Simulation summary

crystal; symmetry; system; theory; remark; result; lab value
cubic Mo; Im-3m; -; DFT-LDA; -; "density of electronic states g(E) within roughly 0.2 eV on either side of the Fermi level 0.622 states/eV per atom; average band velocity magnitude at E_F 8.175 10⁵ m/s; Hill shear modulus 131.2 GPa; Young's modulus E in the Hill approximation 342.7 GPa; elastic constant C11 516.6 GPa; elastic constant C12 183.4 GPa"; shear modulus 125 GPa (polycrystal, 293 K), Young's modulus 317 GPa (bcc, 293 K), C11 460 GPa (bcc, single crystal, 298 K), C12 163 GPa (body-centered cubic, quoted earlier experiment)
orthorhombic W2MoVS8; Pmm2; -; PBE+D3(BJ); -; V/N 17.0 Å³/atom; -
orthorhombic ScAlN2; Pna21; -; RPBE; -; theoretical lowest direct band-gap energy E_dir 3.124 eV; -
trigonal Lu2YSc3O9; P3m1; -1.5% biaxial strain in the (0001) plane; HSE; -; theoretical band gap 5.21 eV; -
Cs2HfCl6; Fm-3m; -; MACE-MPA-0 (machine-learned potential); -; "Hill shear modulus 3.72 GPa; Young's modulus E in the Hill approximation 9.34 GPa; elastic constant C11 10.61 GPa; elastic constant C12 4.27 GPa; elastic constant C44 4.14 GPa; ν (Hill average) 0.256"; -
tetragonal Al2AsSb; P-4m2; -2% biaxial strain in the (001) plane; GGA-PBE; -; V/N 26.2 Å³/atom; -
orthorhombic SrPbTi2O6; Pmm2; -; MACE-MPA-0 (machine-learned potential); -; V/N 12.9 Å³/atom; -
HgZn3Se2Te2; Pmm2; -; HSE06@PBE; -; theoretical lowest direct band-gap energy E_dir 1.090 eV; -
hexagonal MoWS4; P-6m2; -1% biaxial strain in the (0001) plane; PBE+D3(BJ); without LO-TO splitting; ω_max(Γ) 471 cm^-1; -
tetragonal TaSbO5; I4mm; at 4 GPa; r²SCAN; -; V/N 17.9 Å³/atom; -
Sr2AlTaSe6; C2/m; -; MACE-MPA-0 (machine-learned potential); -; lowest q = 0 optical phonon frequency ν_opt (minus sign if imaginary) -29.63 cm^-1; -
Ca4PSbO; I4mm; +1.6% biaxial strain in the (001) plane, other dimensions held; GGA-PBEsol; -; CBM effective mass 0.26 m0; -
rhombohedral Mg5Zn3S8; R3m; -; MACE-MPA-0+D3(BJ) (machine-learned potential); -; V/N 16.6 Å³/atom; -
rock-salt RbH; Fm-3m; -; GGA-PBEsol; -; theoretical lowest direct band-gap energy E_dir 2.695 eV; band gap 4.91 eV (powder, optical transmission)
monoclinic Ti4Nb4Si5Ge3; Pm; -; GGA-PBEsol; -; formation energy per atom -0.48 eV atom⁻¹; -
orthorhombic TaW2O8; Amm2; -; PET-OMat-S (machine-learned potential); -; lowest q = 0 optical phonon frequency ν_opt (minus sign if imaginary) -35.57 cm^-1; -